Computed values

BaCu2 (P6/mmm), (0001) surface
functional: r²SCAN
surface energy σ: 0.81 J/m²

β-MgSO4
functional: r²SCAN
E_form: -2.12 eV/atom
expt.: formation enthalpy = -1290 kJ/mol (powder, 298.15 K, HCl solution calorimetry by Ko and Daut)